First-principles data

Compound & Symmetry & Case & Theory & Remark & Volume per atom [A^3/atom] & expt. \\
\hline
2H-WS$_2$ & - & - & rev-vdW-DF2 & - & 18.0 & volume 17.68 Å³/atom (diffraction) \\
SrCa$_2$S$_3$ & #164 & - & DFT-LDA & - & 23.0 & - \\
Ti$_2$TaMo$_3$ & #156 & - & GGA-PBEsol & - & 15.8 & - \\
Ba$_3$PtO$_4$ & #139 & - & SOGGA11 & - & 18.6 & - \\
Zn$_8$Al & #139 & - & HSE03 & - & 15.5 & - \\
Ru6Zn2Si3Ge & I4mm & - & GGA-PBEsol & - & 12.8 & - \\
GeSSe & #65 & - & rVV10 & - & 26.0 & - \\
NbNi$_2$Sn & #225 & - & optB86b-vdW & - & 14.7 & volume 14.74 Å³/atom (diffraction) \\
MnPt$_5$ & #65 & (010)-plane biaxial strain: +1% & HISS & doubtful & 15.2 & - \\
Ta$_3$Ru & #63 & - & PET-MAD-S 1.6 (machine-learned potential) & - & 16.7 & - \\
ordered In$_{0.8}$Al$_{0.2}$As & #82 & - & mBEEF & - & 27.3 & - \\
Ba2SbAsO6 & Fm-3m & - & GGA-PBEsol & - & 13.9 & - \\
RhCu2Ga & P4/mmm & - & r2SCAN+SOC & - & 12.7 & - \\
Y$_3$PtZn$_2$ & #123 & - & BEEF-vdW & - & 22.5 & - \\
ordered PtSe$_{1.5}$Te$_{0.5}$ & #156 & at p = 0.5 GPa & r2SCAN+D3(BJ) & - & 21.4 & - \\
SnS$_2$ & #227 & - & MACE-MPA-0 (machine-learned potential) & - & 23.8 & - \\